Computed values

Crystal  Symmetry  Functional  Remark  Compression modulus [GPa]  measured
Ni<sub>3</sub>AlTe<sub>4</sub>  I-42m, #121  PET-OMat-S (machine-learned potential)  -  63  -
VCrRu10  P1  MACE-MPA-0 (machine-learned potential)  -  310  -
Sb<sub>2</sub>SeTe<sub>2</sub>  P2/m, #10  rev-vdW-DF2  -  29  Sb2SeTe2 (R-3m): bulk modulus 44 GPa (powder, high-pressure X-ray diffraction)
MoPd<sub>2</sub>Au<sub>2</sub>  P-3m1, #164  DFT-PBEsol  -  199  -
tetragonal yttrium pyrogermanate  -  SevenNet-0+D3(BJ) (machine-learned potential)  -  136  -
Ag<sub>5</sub>Cu  P4/mmm, #123  DFT-PBEsol  -  124  -
Ca<sub>2</sub>ScAgTe<sub>4</sub>  P2/m, #10  DFT (r2SCAN)  -  48  -
La<sub>2</sub>Rh<sub>2</sub>Zn  C2/c, #15  DFT-PBEsol  -  92  -
D03 triiron silicide  -  DFT-PBEsol  -  227  -
RbK2I3  P-3m1  PET-MAD-S 1.6 (machine-learned potential)  -  11  -
Ti<sub>4</sub>Mo<sub>2</sub>CoNi  I4/mmm, #139  EAM (force field)  -  141  -
MgPt<sub>2</sub>Al  P4/mmm, #123  PET-OMat-S (machine-learned potential)  -  143  -
Na<sub>2</sub>LiRh<sub>3</sub>S<sub>6</sub>  R-3, #148  DFT-PBEsol  -  74  -
Hf<sub>5</sub>Zr<sub>3</sub>In<sub>2</sub>Bi<sub>2</sub>  Imm2, #44  SevenNet-0 (machine-learned potential)  doubtful: it relaxed to a cell whose proportions differ from the given one's by over 8%  103  -
Pt<sub>2</sub>AgSe<sub>3</sub>  P-3m1, #164  DFT (r2SCAN)  -  63  -
TaCo<sub>4</sub>Al<sub>5</sub>  P4/mmm, #123  PET-OMat-S (machine-learned potential)  -  170  -